Within Stillinger-Weber (force field), zinc-blende ZnTe (+1% (001) biaxial strain) is found to have a volume of 28.6 Å³/atom. When unstrained ZnTe (F-43m) is measured, the volume is 28.22 Å³/atom (diffraction).
Within PBEsol, BH3 in No. 221 is found to have a volume of 5.5 Å³/atom. As measured, BH3 (P21/c) has a volume of 9.92 Å³/atom (diffraction).
Within WC, Mg2Si (magnesium silicide) in No. 225 (-0.8% axial strain in the [111] direction) is found to have a volume of 21.0 Å³/atom. Experimentally, unstrained Mg2Si (Fm-3m) has a volume of 21.34 Å³/atom (diffraction).
intermetallic IrCu in No. 123 was studied in PBEsol, where its volume equals 12.9 Å³/atom.
rhombohedral LaAlO3 in No. 167 (+0.5% (0001) biaxial strain) was studied in PBEsol, where its volume equals 10.9 Å³/atom. As measured, unstrained LaAlO3 (R-3c) has a volume of 11.05 Å³/atom (diffraction).
ordered In0.5Sc0.5N in No. 156 was studied in PBEsol, where its volume equals 14.7 Å³/atom.
face-centered cubic Pt (+4.5% axial strain in the [110] direction) was studied in r2SCAN, where its volume equals 15.4 Å³/atom. Measurements on unstrained Pt (Fm-3m) find a volume of 15.09 Å³/atom (diffraction).
Within LDA, L10 TiAl (at a pressure of 5 GPa) is found to have a volume of 14.7 Å³/atom.
Within r2SCAN, intermetallic Al2TaRu3 in No. 123 is found to have a volume of 14.2 Å³/atom.
Within PBEsol, rutile SnO2 in P42/mnm is found to have a volume of 12.2 Å³/atom. In experiments on it, the volume is 11.92 Å³/atom (diffraction).
Ga2AlP3 (gallium aluminum phosphide) in No. 156 was studied in GFN1-xTB (tight binding), where its volume equals 22.1 Å³/atom.
cubic VC was studied in PBEsol, where its volume equals 8.7 Å³/atom. In experiments on it, the volume is 9.14 Å³/atom (diffraction).